First-principles data

When the (11-20) facet of TiP-type HfAs (9.4 Å thick layer) is calculated with GGA-PBEsol, the density of states N(E) averaged over approximately EF ± 0.2 eV is 0.539 states/eV per atom.

We ran rev-vdW-DF2 on a 2D form of monoclinic SnPbO2 [P2_1/m] (2L) and found that its conduction band minimum below the vacuum level is 3.06 eV.

When orthorhombic PbTlI3 [Cmcm] is calculated with GGA-PBEsol, the mean atomic volume is 39.6 Å³ per atom. Measurements on PbTlI3 (Cmcm) find a volume of 40.81 Å³/atom (diffraction).

When the (11-20) facet of rhombohedral Zn2CdMgS4 [R3m] (9.8 Å thick layer) is calculated with GGA-PBEsol, the conduction band minimum below the vacuum level is 3.76 eV.